Computed values

Q: What does SevenNet-l3i5 (machine-learned potential) give for CaTiF6 (space group #12)?
A: The volume is 18 Å³/atom.
As measured, CaTiF6 (R-3m) has a volume of 16.99 Å³/atom (diffraction).

Q: What does PET-MAD-S 1.6 (machine-learned potential) give for Sc6PtSe5(010) (space group #12) (17.2 Å thick film)?
A: The E_surf is 0.8 J m⁻².

Task: estimate the DFT-HSE06 result for Au6Mg5Cu3 (space group #38).
Answer: calculated band gap 0.0 eV

Task: estimate the DFT-r2SCAN result for Fe3Si (space group #225).
Answer: calculated band gap 0.0 eV
Measurements on it find a band gap of 0 eV (metallic, no gap).

Q: What does r2SCAN-L give for Br substituting for S (Br_{S}) (site 5 of 5) in Zr4S5SeTe2 (space group #6) (on 1 of 15 sublattice sites) (remark: doubtful: it includes the strain energy of another functional's geometry)?
A: The energy of substitution is 0.2 eV.

Task: estimate the DFT-HSE06 result for Ti3SnO8 (space group Immm).
Answer: calculated band gap 3.4 eV

Task: estimate the r2SCAN+D3(BJ) result for neutral Ti on the W site (Ti_{W}) (next to 12 Ti and 2 W) in TiW (space group #59) (32-site supercell, μ_Ti at the Ti-rich limit) (remark: doubtful: it includes the strain energy of another functional's geometry).
Answer: formation energy E_f 0.3 eV

Task: estimate the DFT-r2SCAN result for Ba2CuN2(100) (space group #139) (6.0 Å thick film).
Answer: average nearest-neighbor distance ⟨dNN⟩ 2.114 Å, z_max − z_min of the slab's atomic positions 3.940 Å and shortest interatomic distance 1.767 Å